When unstrained Ca2SiO4 (Pnma) is measured, the volume is 13.81 Å³/atom (diffraction). We ran DFT (PBEsol) on gamma-dicalcium silicate (space group Pnma) (-2% isotropic strain within the (100) plane) and found that its volume is 13.4 Å³/atom.
We ran DFT (PBEsol) on monoclinic Pb10S9Se (space group C2/m) (remark: doubtful) and found that its mean electron mass is 0.14 m_e.
When orthorhombic Sn2AsBr (space group Amm2) (under an applied pressure of 1 GPa) is calculated with DFT-LDA, the theoretical band gap is 0.00 eV.
We ran RPBE on CdHgSTe (space group P4/mmm) and found that its density of states within about 0.2 eV of the Fermi level is 0.282 states/eV per atom and its mean Fermi velocity is 6.275 10⁵ m/s.
We ran DFT-LDA on Si5C3Ge2 (space group R3m) (at 2.5 GPa) and found that its theoretical band gap is 0.00 eV.
When rhombohedral TiBiSc2O6 (space group R3) is calculated with r2SCAN meta-GGA, the net moment is 0.10 μB/atom.
We ran SevenNet-0 (machine-learned potential) on LiAuGa2 (space group Fm-3m) (on the lattice of LiIrGa2) and found that its elastic constant C11 is 140.8 GPa, its elastic constant C12 is 156.2 GPa and its elastic constant C44 is 39.35 GPa.
We ran DFT (PBEsol) on RbSn2PCl6 (space group P4/mmm) (-2.4% biaxial strain in the (100) plane) and found that its volume is 29.0 Å³/atom.
When cubic Hf3SnO8 (space group Pm-3m) is calculated with r2SCAN meta-GGA, the mean electron mass is 0.32 m_e.
Experiment gives unstrained CrN (Fm-3m) a volume of 8.92 Å³/atom (diffraction). When tetragonal chromium nitride (space group I4/mmm) (-1.2% isotropic strain within the (100) plane) is calculated with DFT (PBEsol), the volume is 8.3 Å³/atom.
We ran rev-vdW-DF2 on monoclinic CdSnI4 (space group C2/m) and found that its volume is 38.5 Å³/atom.
When trigonal Hf3TiAl2C2 (space group P3m1) (+0.75% isotropic strain within the (10-10) plane) is calculated with DFT (PBEsol), the theoretical band gap is 0.00 eV.
When tetragonal AgCuIn2Se2S2 (space group P-4) is calculated with PBE+D3(BJ), the theoretical band gap is 0.00 eV.
When cubic Ca3NAs (space group Pm-3m) is calculated with MACE-MPA-0 (machine-learned potential), the bulk modulus is 64 GPa.
When fluorite-type strontium chloride (space group Fm-3m) (-1% isotropic strain within the (001) plane) is calculated with DFT (PBE), the mean electron mass is 0.39 m_e.
When cubic PbSiO4 (space group F-43m) is calculated with r2SCAN meta-GGA, the volume is 24.4 Å³/atom.